Simulation summary

formula & symmetry & case & method & remark & result & experiment \\
\hline
Al3P2As & I-4m2 & +3% biaxial strain in the (001) plane & r²SCAN & - & out-of-plane strain ε_⊥ for the (001) orientation -3.013 % & - \\
Sr2IrZn & R3m & - & PBEsol & - & DOS near E_F (about ±0.2 eV) 0.717 states/eV per atom; G_H 10.71 GPa; E_Hill 28.28 GPa; stiffness matrix element C11 77.88 GPa; stiffness matrix element C12 38.83 GPa; stiffness matrix element C13 8.77 GPa & - \\
CsPb2F5 & I4/mmm & - & r²SCAN & - & V/N 19.4 Å^3/atom & - \\
Ag2CuAl & P4mm & - & LDA & - & V/N 14.4 Å^3/atom & - \\
Hf3Ni2Ga & P4/mmm & - & PET-OMat-S (machine-learned potential) & - & K_0 127 GPa & - \\
B3N2P & C222 & at 3 GPa & PBEsol & - & V/N 7.6 Å^3/atom & - \\
Sc2SSe2 & Immm & +1.5% biaxial strain in the (001) plane & r²SCAN & - & calculated electronic band gap 0.91 eV & - \\
Ba2SrPbTe4 & P2/m & - & r²SCAN & - & V/N 40.1 Å^3/atom & - \\
Ba2Ca4SeS5 & C2/m & - & PBEsol & - & static dielectric constant κ 17.7 & - \\
Rb2NaCaF6 & Fm-3m & - & HISS & - & V/N 17.7 Å^3/atom & - \\
Ba2BiNbO6 & R-3 & +2% biaxial strain in the (0001) plane & r²SCAN+D3(BJ)-ATM & - & calculated electronic band gap 2.44 eV & Ba2BiNbO6 (double perovskite, R-3): band gap = 2.8 eV (film, 300 K, UV-vis-NIR absorption) \\
Zn5Cu3 & P4/mmm & - & PET-OMAD-S (machine-learned potential) & doubtful: it relaxed to a cell whose proportions differ from the given one's by over 8% & frequency of the lowest Γ-point optical mode (negative values denote imaginary frequencies) 63.25 cm^-1 & - \\
BaNi3O4 & Cmmm & - & r²SCAN & - & V/N 14.6 Å^3/atom & - \\
ordered Mg0.5Zn0.5SnTe2 & C2/m & - & HSE06 & - & V/N 28.5 Å^3/atom & - \\
Ca3Cd & Pm-3m & - & PBEsol & - & V/N 32.6 Å^3/atom & - \\
AgAl7 & C2/m & - & EAM (force field) & - & V/N 16.7 Å^3/atom & - \\
IrPdCuGa & F-43m & at 2.5 GPa & r²SCAN & without LO-TO splitting & ω_max(Γ) 218 cm^-1 & - \\
auric bromide (AuBr3) & P-1 & at 1.5 GPa & HSE06+D3 & - & V/N 29.1 Å^3/atom & AuBr3 (P21/c) at ambient pressure: volume = 30.66 Å³/atom (diffraction) \\
TaNb2WP4 & Pmm2 & - & HSE06 & - & formation enthalpy -0.98 eV/atom & - \\
ordered Al0.25Sc0.25In0.5N & Cm & - & PBEsol on HSE06 bands with spin–orbit coupling & - & isotropically averaged electron mobility μ_e at 300 K 778.0 cm²/(V s); Tr(μ_h)/3 at T = 300 K 64.63 cm²/(V s) & - \\
Al2CTe & I-42d & - & PBEsol & - & Θ_D (elastic) 437.0 K & - \\
barium hypomanganate (Ba3Mn2O8) & R-3m & - & r²SCAN+rVV10 & - & formation enthalpy -2.63 eV/atom & - \\
chalcopyrite magnesium germanium diphosphide & - & +2.4% uniaxial strain along [001] & r²SCAN+D3(BJ) & - & V/N 21.9 Å^3/atom & - \\
WFeCoSi & F-43m & on the lattice of NbFeCoSi & PBEsol & without LO-TO splitting & ω_max(Γ) 276 cm^-1 & - \\